Fe$_5$Mn$_3$ (R32) by MS-B86bl (remark: doubtful: it relaxed to a cell whose proportions differ from the given one's by over 8%) => mean atomic volume 11.3 Å³ per atom
CdPb$_4$STe$_4$ (R$\bar{3}$m), under 4 GPa pressure by DFT-HSE06 => calculated VBM–CBM gap 0.67 eV
Zr4LiCu (Cmmm) by DFT-HSE06 => lowest optical-branch frequency at the BZ center (negative for an imaginary mode) 108.8 cm-1
ordered CoSi$_{0.75}$Ge$_{1.25}$ (P$\bar{4}$3m) by PBEsol+DMFT => largest screened d-shell local moment in the paramagnetic phase 0.044 Bohr magnetons, max. instantaneous d moment 1.300 Bohr magnetons, quasiparticle mass renormalization 1.143
RuPdSi (P4/nmm) by DFT-r2SCAN => near-Fermi-level density of states (DOS, window half-width ≈ 0.4 eV) 0.888 states/eV per atom, frequency of the highest optical mode at Γ in the computed cell 421.3 cm-1
CaB2ZrO6 (R-3c) by HISS+SOC => calculated smallest direct gap 7.381 eV, hole effective mass m$_h$* harmonically averaged over directions 2.375 mₑ
rock-salt InAs (Fm-3m), -1.5% uniaxial strain along [110] by DFT-HSE06 => calculated VBM–CBM gap 0.00 eV [experimental value: unstrained InAs (zinc blende, F-43m): band gap 0.42 eV]
AgF$_4$Sr (I4/mcm) by DFT-r2SCAN => lowest optical-branch frequency at the BZ center (negative for an imaginary mode) 77.18 cm-1
BaSb2Al2O7 (R32), -1.2% uniaxial strain along [11-20] by DFT-HSE06 => calculated smallest direct gap 4.696 eV
BiO$_4$Rb$_2$Sb (C2) by DFT-PBEsol => static dielectric constant κ 11.2
LaY2Ga (Pmm2) by DFT-r2SCAN (remark: doubtful: it relaxed to a cell whose proportions differ from the given one's by over 8%) => formation enthalpy -0.24 eV atom⁻¹
Ni$_5$Ta (F$\bar{4}$3m), under uniaxial strain of +2.4% in the [111] direction by DFT-PBEsol => lowest optical-branch frequency at the BZ center (negative for an imaginary mode) 91.69 cm-1
Ba$_3$Ga$_4$O$_9$ (R$\bar{3}$m) by DFT-PBEsol => formation enthalpy -2.22 eV atom⁻¹
LaPd2Ga3 (P6/mmm), on the lattice of LaCu2Ga3 by OFR2 => near-Fermi-level density of states (DOS, window half-width ≈ 0.2 eV) 0.439 states/eV per atom
ordered ZrPtGe$_{0.5}$Si$_{0.5}$ (R3m) by SevenNet-0 (machine-learned potential) => lowest optical-branch frequency at the BZ center (negative for an imaginary mode) 45.72 cm-1
BiFTe (P3m1), under uniaxial strain of +1.6% in the [11$\bar{2}$0] direction by r2SCAN0 => calculated VBM–CBM gap 2.33 eV
N$_2$ScY (P2/m) by r2SCAN+rVV10 (remark: doubtful: it includes the strain energy of another functional's geometry) => formation enthalpy -2.14 eV atom⁻¹
Al$_2$Ru (I4/mmm) by DFT-r2SCAN => C$_{44}$ 183.6 GPa, Poisson's ratio (Hill) 0.202, longitudinal wave speed c$_L$ in a polycrystal 7.662 km s⁻¹, shear sound speed (polycrystalline) 4.681 km s⁻¹, Debye temperature Θ$_D$ from the average sound velocity 643.0 K [experimental value: Al2Ru (orthorhombic TiSi2 type, Fddd): Debye temperature 520 K (ceramic, from elastic constants, ultrasonic pulse echo)]
CInSc$_2$ (R3m) by DFT-HSE06 => calculated VBM–CBM gap 0.00 eV
AuBiCaSr (F$\bar{4}$3m) by DFT-r2SCAN => calculated VBM–CBM gap 0.55 eV
AgAuSc (I4mm), under uniaxial strain of +2% in the [110] direction by DFT-r2SCAN => average strain perpendicular to the loading direction -0.374 %
Bi$_2$CaOS$_3$ (Cm) by SevenNet-0 (machine-learned potential) => formation enthalpy -1.03 eV atom⁻¹
InLu$_5$ (P4/mmm) by optB88-vdW => near-Fermi-level density of states (DOS, window half-width ≈ 0.2 eV) 1.081 states/eV per atom
ordered Al$_{0.5}$In$_{1.5}$S$_3$ (Cm) by DFT-r2SCAN => m$_e$* 0.33 mₑ